Calculated properties

When Rh3Ga3Ge4 [I-42m] is calculated with r²SCAN, the net magnetic moment μ is 0.00 μB per atom.
When a 20-micron 4H-Al$_3$GaN$_4$ layer with 2E15/cm³ doping is calculated with GGA-PBEsol, the energy relative to the phase-separated binaries is 12.8 meV atom⁻¹.
We ran our DFT code (PBEsol) on SiO2: α-quartz with 3 O added, in charge state −2, structure 138e6a and found that its E − E$_{start}$ is -0.37 eV.
When the (11$\bar{2}$1) Sc$_3$RuPt$_2$Sn$_3$ surface [No. 189] is calculated with RPBE, the RPBE energy of CH$_4$ fragments coadsorbed on neighboring sites is 0.15 eV.
We ran r²SCAN on ZrPd$_5$Ga$_2$ [No. 139] and found that its ΔH$_f$ is -0.73 eV per atom.
When YRu$_2$Ge$_2$ [No. 139] is calculated with r2SCAN+rVV10, the net magnetic moment μ is 0.00 μB per atom.
We ran r²SCAN on cubic ZrP and found that its crystal density is 5.48 g cm⁻³, its energy relative to the most stable decomposition products is 44 meV atom⁻¹, its cohesive energy is 6.05 eV per atom and its DOS(E$_F$) is 0.45 per eV per atom. As measured, it has a density of 5.43 g/cm³ (α, X-ray).
When the (331) half-Heusler TiCoSb surface (non-spin-polarized) is calculated with r2SCAN+rVV10 (remark: may be polar), the surface energy per unit area is 2.33 J/m2.
We ran r²SCAN on Ac2Pt [Fd-3m] and found that its average volume per atom is 39.6 Å^3/atom.
We ran HSE on PbHgF$_6$ [No. 148] and found that its theoretical direct band gap is 3.11 eV.
We ran r2SCAN+rVV10 on LiAlSi [F-43m] and found that its net magnetic moment μ is 0.00 μB per atom.
When SrSiF6 [R-3] is calculated with r²SCAN, the net magnetic moment μ is 0.00 μB per atom.
When MgO: MgO with 2 B and 1 N added, and 1 Mg and 1 O removed, in charge state +1, structure 8ac013 is calculated with our DFT code (PBEsol), the E − E$_{start}$ is -0.39 eV.
We ran r²SCAN on Sr$_3$YCoO$_6$ [No. 167] and found that its ΔH$_f$ is -2.86 eV per atom.
We ran PBE0 on alpha-Sr$_2$V$_2$O$_7$ and found that its average volume per atom is 14.8 Å^3/atom. Measurements on Sr2V2O7 (P41) find a volume of 14.50 Å³/atom (diffraction).
When Gd$_2$Ni$_2$Al [No. 71] is calculated with r²SCAN (remark: the magnetic order is undecided), the site magnetic moment (max.) is 7.14 μ_B, the J$_s$ is 0.00 T, the absolute spin polarisation at the Fermi level is 0.0 % and the min(E$_{non}$-FM) − E$_{FM}$ is -2 meV per magnetic atom.
We ran r2SCAN+rVV10 on CuScTe$_2$ [No. 122] and found that its net magnetic moment μ is 0.00 μB per atom.
When Mo$_2$O$_5$Cl$_2$ [No. 2] is calculated with r2SCAN+D4, the theoretical offset of the lowest direct gap above the band gap E$_g$ in a free-standing single layer is 0.18 eV, the monolayer ionization potential is 8.57 eV, the vacuum potential step across an isolated monolayer is 0.00 eV, the theoretical band gap shift of the free-standing single layer relative to the bulk is 0.03 eV and the total magnetic moment per area of an isolated single layer is 0 μB per nm².
We ran r2SCAN+D3 on La$_2$BrClF$_4$ [No. 160] and found that its net magnetic moment μ is 0.00 μB per atom.
We ran VASP (PBEsol with hybrid band edges) on 10^20.37 cm⁻³ Ga-doped silicon grown at a temperature of 900 °C and found that its log10 of the hole concentration in cm⁻³ is 20.35, its log₁₀ of the solute saturation concentration in cm⁻³ is 19.47 and its supersaturation (μ − μ$_{sat}$) is 0.437 eV.
When CuAlTe$_2$ [No. 115] is calculated with r2SCAN+D4, the net magnetic moment μ is 0.00 μB per atom.
We ran r2SCAN+rVV10 on PbThI$_6$ [No. 163] and found that its average volume per atom is 45.5 Å^3/atom.
We ran VASP (PBEsol) on InAs:Be ([Be] = 10^18.85 cm⁻³, growth temperature 900 °C, anion share 0.54) (remark: in holes, at the solubility limit) and found that its log₁₀(doping limit/cm⁻³) is 20.26.
We ran HSE on In$_2$Te$_3$ [No. 9] and found that its theoretical bandgap is 1.31 eV. As measured, In2Te3 (α, cubic, F-43m) has a band gap of 1.02 eV.
We ran r²SCAN on Ca$_6$InSbO$_2$ [No. 225] and found that its crystal density is 3.77 g cm⁻³, its cohesive energy is 4.10 eV per atom and its DOS(E$_F$) is 0.017 per eV per atom.
When Bi2MgGeO6 [R3] is calculated with r²SCAN, the ε$_{elec}$ from r2SCAN is 5.32.
When the (001) RuAsTe surface [No. 14] is calculated with r2SCAN+rVV10, the surface energy per unit area is 1.36 J/m2.
When the (10-12) surface of TiMoN2 [P63/mmc] is calculated with r²SCAN, the surface energy per unit area is 1.15 J/m2.
We ran golden rule with model ε(q) on k·p from HSE with spin-orbit coupling, exact exchange interpolated by composition on GaIn$_3$As$_3$P with −2% applied strain and found that its log10 of the phononless electron Auger coefficient is -29.71 cm⁶/s.
When CrB-type YSi is calculated with r²SCAN, the net magnetic moment μ is 0.00 μB per atom.
We ran GGA-PBEsol on Pb$_3$ZnSnGe$_4$O$_{14}$ [No. 5] and found that its crystal density is 6.80 g cm⁻³.
We ran r²SCAN on LaRuSi [P4/nmm] and found that its average volume per atom is 21.6 Å^3/atom. As measured, it has a volume of 20.92 Å³/atom (diffraction).